Calculated properties

| Compound | Space group | System | Functional | Remark | Result | experiment |
|---|---|---|---|---|---|---|
| LiSbSe₂ | R3̄m | - | hybrid DFT (HSE06) | - | theoretical smallest direct gap 1.048 eV | - |
| NbMoSe₄ | R3m | P = 2 GPa | rev-vdW-DF2 | - | volume 20 Å³ per atom | - |
| Cr3Hf2Ta3C8 | P2/m | - | vdW-DF2 | - | density of states within about 0.4 eV of the Fermi level 0.486 states/eV per atom; spin polarisation near the Fermi level 30.22 %; largest spin moment on one atom 1.824 μB | - |
| Ba₃SSe₂ | Immm | [001]–[100] shear strain: +4.5% | hybrid DFT (HSE06) | doubtful | mean electron effective mass 0.42 electron masses | - |
| Ti3Pt2NiSi3 | P3m1 | -2% uniaxial strain along [11-20] | DFT (r2SCAN) | - | mean transverse strain 0.610 % | - |
| Si₃Ge₆C | R3m | - | PET-OMAD-S (machine-learned potential) | - | lowest optical phonon at the zone centre (negative if imaginary) 46.28 cm⁻¹ | - |
| Hf₂TaFe₄Ge₄ | Immm | - | DFT (r2SCAN) | - | net magnetic moment 0.7 μB per atom | - |
| tantalum digermanide | I4/mmm | - | hybrid DFT (HSE06) | - | density of states within about 0.2 eV of the Fermi level 0.223 states/eV per atom; mean Fermi velocity 9.738 10⁵ m/s; shear modulus (Hill average) 140.6 GPa; Young's modulus (Hill average) 329.3 GPa; energy relative to the P6222 structure 57.96 meV/atom; Poisson's ratio (Hill average) 0.171 | - |
| Ta₃Pd | Pm3̄n | - | AM05 | - | density of states within about 0.2 eV of the Fermi level 1.050 states/eV per atom | - |
| Cd₂WNbN₄ | P6̄m2 | P = 2.5 GPa | DFT (r2SCAN) | - | change in volume -1.075 % | - |
| Y₂OS₂ | P2₁/c | - | hybrid DFT (HSE06) | - | theoretical band gap 3.6 eV | - |
| Cu₄In₃Bi | C2/m | - | DFT (r2SCAN) | doubtful | energy relative to the Pmm2 order 3.541 meV/atom | - |
| cotunnite HfO2 | Pnma | - | QSGW | - | onset of strong absorption (10 per μm) 7.367 eV; reflectance at 589 nm 13.40 %; refractive index at 589 nm 2.155; extinction coefficient at 589 nm 0.000; refractive index at 193 nm 2.560; extinction coefficient at 193 nm 0.006 | HfO2 (phase not stated): refractive index 2.08 (at 480 nm) |
| Mg₂Ge₂NSb₃ | C2 | - | PET-MAD-S 1.6 (machine-learned potential) | - | lowest optical phonon at the zone centre (negative if imaginary) 44.60 cm⁻¹ | - |
| CdMn₃Se₂Te₂ | R3m | - | AM05 | not the ground state; doubtful: it includes the strain energy of another functional's geometry | formation energy -0.1 eV per atom | - |
| CdSnO₂ | Pmm2 | P = 8 GPa | HSE06+D3(BJ) | - | theoretical band gap 0.7 eV | - |
| hexagonal mercury monoxide | - | - | PET-OMAD-S+D3(BJ) (machine-learned potential) | - | volume 15 Å³ per atom | HgO (Imm2): volume 16.13 Å³/atom (diffraction) |
| Pt₄Ni₃Ga | I4/mmm | - | MS-PBEl | - | net magnetic moment 0.4 μB per atom | - |
| Mg₇Zn | P6̄m2 | -0.5% uniaxial strain parallel to [11̄00] | SevenNet-0 (machine-learned potential) | - | volume 22 Å³ per atom | - |
| Fe₃Pt₂Ni₅ | P3m1 | - | MACE-MPA-0 (machine-learned potential) | - | volume 13 Å³ per atom | - |
| Ga₄NAs₃ | Cm | [010]–[100] shear strain: +1.5% | DFT (PBEsol) | - | density of states within about 0.2 eV of the Fermi level 0.061 states/eV per atom; energy relative to the unstrained cell 0.548 meV/atom; shear stress 0.567 GPa | - |
| elemental sulfur | I4/mmm | - | r2SCAN+D3(BJ) | - | volume 22 Å³ per atom | S (Fddd): volume 25.52 Å³/atom (diffraction) |
| Ti₅In₄Ga | P4/mmm | - | DFT (LDA) | doubtful: it includes the strain energy of another functional's geometry | formation energy -0.3 eV per atom | - |
| Fe2AgGa3 | P4/mmm | on the lattice of Fe2AgAl3 | HSE03 | - | theoretical band gap 0.0 eV | - |